Computed values

At the PBE level, HfSnS4 (C2/m) (remark: doubtful) shows a mean density of states in a window of roughly ±0.2 eV centred on E$_{F}$ of 0.072 states/eV per atom.
At the r²SCAN level, Br2 Mn1 N2 V1 (P$\bar{6}$m2) (+1.5% biaxial (0001) strain at constant perpendicular cell length) shows a mean density of states in a window of roughly ±0.2 eV centred on E$_{F}$ of 0.360 states/eV per atom, a spin polarization near the Fermi level of 81.54 % and a largest atomic spin magnetic moment of 4.398 μB.
At the r²SCAN level, B2 YMg (Pm$\bar{3}$m) shows a mean density of states in a window of roughly ±0.2 eV centred on E$_{F}$ of 1.135 states/eV per atom and an avg. Fermi velocity v$_{F}$ of 3.572 10⁵ m/s.
At the LDA level, Cr1 O6 W1 (P4/mmm) (at 3 gigapascals) shows a mean density of states in a window of roughly ±0.2 eV centred on E$_{F}$ of 0.418 states/eV per atom.
According to PBE+D3(BJ), Mo1 Re1 S1 Se3 (P3m1) has a mean density of states in a window of roughly ±0.2 eV centred on E$_{F}$ of 0.589 states/eV per atom.
According to PBEsol, C5 Nb2 V2 W1 (R$\bar{3}$m) has a mean density of states in a window of roughly ±0.2 eV centred on E$_{F}$ of 0.514 states/eV per atom.
At the PBEsol level, Al1 O6 Si2 (C222) ((001)-plane biaxial strain: -2%) shows a mean density of states in a window of roughly ±0.2 eV centred on E$_{F}$ of 0.683 states/eV per atom, an E(ε) − E(0) of 3.368 meV per atom and an average in-plane stress (tensile positive) of -1.563 GPa.
At the LDA level, Ge1 Pb1 (P$\bar{3}$m1) shows a mean density of states in a window of roughly ±0.2 eV centred on E$_{F}$ of 0.176 states/eV per atom.
At the PBEsol level, Al2 Ru1 (P$\bar{3}$m1) (at the lattice parameters of Al$_{2}$Cu) shows a mean density of states in a window of roughly ±0.2 eV centred on E$_{F}$ of 0.579 states/eV per atom.
According to PW91, titanium monosilicide (TiSi) (Cmmm) (+4.5% biaxial (001) strain at constant perpendicular cell length) has a mean density of states in a window of roughly ±0.2 eV centred on E$_{F}$ of 0.662 states/eV per atom.
According to LDA, Ag6 Au1 In1 (P4/mmm) has a mean density of states in a window of roughly ±0.2 eV centred on E$_{F}$ of 0.262 states/eV per atom.
According to PBE, Ni1 Pt1 (P2) has a mean density of states in a window of roughly ±0.2 eV centred on E$_{F}$ of 1.563 states/eV per atom, a spin polarization near the Fermi level of -58.17 % and a largest atomic spin magnetic moment of 0.810 μB. Experimentally, Ni0.5Pt0.5 (alloy, Fm-3m) has an ordered moment of 0.28 μB (for Ni, magnetic diffuse neutron scattering).
According to optB88-vdW, Si4 Ta1 Ti2 V1 (Pmm2) (at 16 gigapascals) has a mean density of states in a window of roughly ±0.2 eV centred on E$_{F}$ of 0.553 states/eV per atom.
According to PBEsol, Hf1 La2 Mn1 O6 (P4/mmm) has a mean density of states in a window of roughly ±0.2 eV centred on E$_{F}$ of 0.388 states/eV per atom, a spin polarization near the Fermi level of -50.99 % and a largest atomic spin magnetic moment of 2.579 μB.
At the LDA level, O6 Ru1 Sr2 Zr1 (P4/mmm) (remark: not the ground state) shows a mean density of states in a window of roughly ±0.2 eV centred on E$_{F}$ of 0.499 states/eV per atom and a largest atomic spin magnetic moment of 0.001 μB.
According to r²SCAN, Ni1 Pd2 Pt1 Si2 (P3m1) has a mean density of states in a window of roughly ±0.2 eV centred on E$_{F}$ of 0.334 states/eV per atom.
At the r²SCAN level, antiperovskite Co$_{3}$ZnN shows a mean density of states in a window of roughly ±0.2 eV centred on E$_{F}$ of 0.519 states/eV per atom, a spin polarization near the Fermi level of -43.98 % and a largest atomic spin magnetic moment of 1.263 μB.
At the vdW-DF-cx level, Br2 Mo1 N2 W1 (P$\bar{6}$m2) (at the lattice parameters of WMoN$_{2}$Cl$_{2}$) shows a mean density of states in a window of roughly ±0.2 eV centred on E$_{F}$ of 0.620 states/eV per atom.
According to r²SCAN, Ge1 Pd2 Pt2 Si3 (Pm) (at 20 gigapascals) has a mean density of states in a window of roughly ±0.2 eV centred on E$_{F}$ of 0.214 states/eV per atom.
At the optB88-vdW level, Hf1 Se6 Ta1 V1 (P3m1) ((0001)-plane biaxial strain: +1.5%) shows a mean density of states in a window of roughly ±0.2 eV centred on E$_{F}$ of 0.467 states/eV per atom, a spin polarization near the Fermi level of 41.07 % and a largest atomic spin magnetic moment of 1.308 μB.
According to r²SCAN, Cu2 Sc1 (I4/mmm) (at 10 gigapascals) has a mean density of states in a window of roughly ±0.2 eV centred on E$_{F}$ of 0.339 states/eV per atom and an avg. Fermi velocity v$_{F}$ of 5.480 10⁵ m/s.
At the r²SCAN level, Co2 Si1 W1 (Fm$\bar{3}$m) shows a mean density of states in a window of roughly ±0.2 eV centred on E$_{F}$ of 0.365 states/eV per atom, an avg. Fermi velocity v$_{F}$ of 3.672 10⁵ m/s, a spin polarization near the Fermi level of 61.63 % and a largest atomic spin magnetic moment of 1.492 μB.
At the PBEsol level, tin(II) telluride (SnTe) (R$\bar{3}$m) (at the lattice parameters of GeTe) (remark: doubtful) shows a mean density of states in a window of roughly ±0.2 eV centred on E$_{F}$ of 0.118 states/eV per atom.
At the AM05 level, C1 Hf3 N4 Ti2 (R3m) shows a mean density of states in a window of roughly ±0.2 eV centred on E$_{F}$ of 0.338 states/eV per atom.
According to PBE, Co1 Mo1 Si1 (F$\bar{4}$3m) has a mean density of states in a window of roughly ±0.2 eV centred on E$_{F}$ of 1.267 states/eV per atom, an avg. Fermi velocity v$_{F}$ of 1.814 10⁵ m/s, a spin polarization near the Fermi level of 53.14 % and a largest atomic spin magnetic moment of 0.437 μB.
According to PBE, Pd1 Pt3 Si4 (Pm) ((010)-plane biaxial strain: +0.75%) has a mean density of states in a window of roughly ±0.2 eV centred on E$_{F}$ of 0.238 states/eV per atom, an E(ε) − E(0) of 0.963 meV per atom and an average in-plane stress (tensile positive) of 1.418 GPa.
According to PBEsol, CuF2 (P42/mnm) (-1.2% biaxial strain in the (001) plane) has a mean density of states in a window of roughly ±0.2 eV centred on E$_{F}$ of 0.447 states/eV per atom, a spin polarization near the Fermi level of -97.53 %, a largest atomic spin magnetic moment of 0.731 μB, an E(ε) − E(0) of 0.834 meV per atom and an average in-plane stress (tensile positive) of -0.958 GPa. Measurements on unstrained CuF2 (monoclinic distorted rutile, P21/c) find an ordered moment of 0.75 μB (for Cu, neutron powder diffraction).
At the PBE level, NaMoO2 (R-3m) shows a mean density of states in a window of roughly ±0.2 eV centred on E$_{F}$ of 0.267 states/eV per atom and an avg. Fermi velocity v$_{F}$ of 6.235 10⁵ m/s.
At the PBEsol level, ordered TiSi$_{0.5}$Ge$_{0.5}$ (C2/m) shows a mean density of states in a window of roughly ±0.2 eV centred on E$_{F}$ of 0.527 states/eV per atom and an avg. Fermi velocity v$_{F}$ of 3.525 10⁵ m/s.
At the PBE level, CaSi2 (I41/amd) shows a mean density of states in a window of roughly ±0.2 eV centred on E$_{F}$ of 0.261 states/eV per atom.
At the PW91 level, Mg2Pb (Fm-3m) (+3% uniaxial strain along [001], other dimensions held) shows a mean density of states in a window of roughly ±0.2 eV centred on E$_{F}$ of 0.116 states/eV per atom, an E(ε) − E(0) of 4.426 meV per atom and a uniaxial tensile stress (negative in compression) of 1.487 GPa.
At the PBEsol level, Hf2 N2 O1 Ti1 (I4/mmm) (at 12 gigapascals) shows a mean density of states in a window of roughly ±0.2 eV centred on E$_{F}$ of 0.437 states/eV per atom.